Computed values

| Formula | Space group | Case | Theory | Remark | Result | measured |
|---|---|---|---|---|---|---|
| CaPt₂Ga₂ | - | slab cut parallel to the (100) plane, about 8 Å thick, orientation given in the ordered crystal's axes, with europium in place of the outermost calcium | r2SCAN meta-GGA | - | electronic density of states near the Fermi level (within about 0.2 eV) 0.576 states/eV per atom; electron spin polarization in an energy window around EF 25.94 %; highest spin magnetic moment among all atomic sites 6.530 Bohr magnetons | - |
| Pt₅Au(110) slab | #123 | thickness t = 3.9 Å | HISS | doubtful | electronic density of states near the Fermi level (within about 0.2 eV) 0.696 states/eV per atom | - |
| NiZn13 | C2/m | (100) surface, 10.4 Å film | HSE06 hybrid DFT | - | electronic density of states near the Fermi level (within about 0.2 eV) 0.230 states/eV per atom | - |
| In₈Al(100) slab | #139 | thickness t = 15.2 Å | DFT-LDA | doubtful | electronic density of states near the Fermi level (within about 0.2 eV) 0.504 states/eV per atom | - |
| IrSnTe4 | C2/m | (010) surface, 8.2 Å film | optB88-vdW | - | electronic density of states near the Fermi level (within about 0.2 eV) 0.581 states/eV per atom | - |
| Co2Sb3 | R-3c | (10-11) surface, 5.2 Å film | v2-sregTM | - | electronic density of states near the Fermi level (within about 0.2 eV) 1.066 states/eV per atom | - |
| RuPtNi₂Al₄(110) slab | #99 | thickness t = 6.4 Å | r2SCAN meta-GGA | - | electronic density of states near the Fermi level (within about 0.2 eV) 0.412 states/eV per atom | - |
| FeRhNi₂ | #139 | - | PBEsol+SOC | - | electronic density of states near the Fermi level (within about 0.2 eV) 0.949 states/eV per atom; highest spin magnetic moment among all atomic sites 2.842 Bohr magnetons; magnitude of the largest atomic orbital magnetic moment 0.064 Bohr magnetons | - |
| BaPdGeSi₂(100) slab | #107 | thickness t = 8.8 Å | rev-vdW-DF2 | doubtful | electronic density of states near the Fermi level (within about 0.2 eV) 0.385 states/eV per atom | - |
| NbNi₂(100) slab | #63 | thickness t = 7.8 Å | vdW-DF3-opt1 | - | electronic density of states near the Fermi level (within about 0.2 eV) 1.080 states/eV per atom | - |
| Sc₂PtPd | #225 | - | DFT (PBEsol) | - | electronic density of states near the Fermi level (within about 0.2 eV) 0.669 states/eV per atom; average band velocity magnitude at EF 5.643 10⁵ m/s | - |
| Ba3CaMg | Cmcm | - | HSE06 hybrid DFT | - | electronic density of states near the Fermi level (within about 0.2 eV) 1.160 states/eV per atom | - |
| La₃Pd₂NiSn₃(10-10) slab | #189 | thickness t = 19.7 Å | r2SCAN meta-GGA | - | electronic density of states near the Fermi level (within about 0.2 eV) 0.410 states/eV per atom | - |
| Ca₃Ag₂(101) slab | #127 | thickness t = 11.4 Å | r2SCAN meta-GGA | - | electronic density of states near the Fermi level (within about 0.2 eV) 0.667 states/eV per atom | - |
| Au₅Sn₄ | #87 | - | DFT (PBEsol) | - | electronic density of states near the Fermi level (within about 0.2 eV) 0.420 states/eV per atom | - |
| Hf₄Pd | #139 | - | DFT (PBEsol) | - | electronic density of states near the Fermi level (within about 0.2 eV) 1.030 states/eV per atom | - |
| TiNb4 | C2/m | (110) surface, 13.0 Å film | r2SCAN+D3(BJ)-ATM | - | electronic density of states near the Fermi level (within about 0.2 eV) 1.381 states/eV per atom | - |
| NpSb | Fm-3m | - | HSE03 | - | electronic density of states near the Fermi level (within about 0.2 eV) 1.066 states/eV per atom; electron spin polarization in an energy window around EF 84.23 %; highest spin magnetic moment among all atomic sites 3.564 Bohr magnetons | ordered moment 2.5 μB (for Np, by neutron diffraction, on a polycrystal) |
| Y₂Pt₂Bi(100) slab | #127 | thickness t = 3.9 Å | HSE03+SOC | - | electronic density of states near the Fermi level (within about 0.2 eV) 0.275 states/eV per atom | - |
| MoCr | Pm-3m | (110) surface, 10.5 Å film | r2SCAN meta-GGA | - | electronic density of states near the Fermi level (within about 0.2 eV) 0.837 states/eV per atom | - |
| ordered Ta₂Ga₀.₅Al₀.₅C(11-20) slab | #187 | thickness t = 6.2 Å | r2SCAN+D3(BJ)-ATM | - | electronic density of states near the Fermi level (within about 0.2 eV) 0.531 states/eV per atom | - |
| Pt₄AgCu₅ | - | slab cut parallel to the (101) plane, film thickness ca. 8 Å, Miller indices {501} referred to the underlying tetragonal lattice | r2SCAN meta-GGA | - | electronic density of states near the Fermi level (within about 0.2 eV) 0.662 states/eV per atom | - |
| YbPb3 | - | (111) film, about 8 Å thick | DFT (PBEsol) | doubtful | electronic density of states near the Fermi level (within about 0.2 eV) 0.888 states/eV per atom | - |
| Pt₅Al(100) slab | #12 | thickness t = 11.5 Å | HSE06 hybrid DFT | - | electronic density of states near the Fermi level (within about 0.2 eV) 0.540 states/eV per atom | - |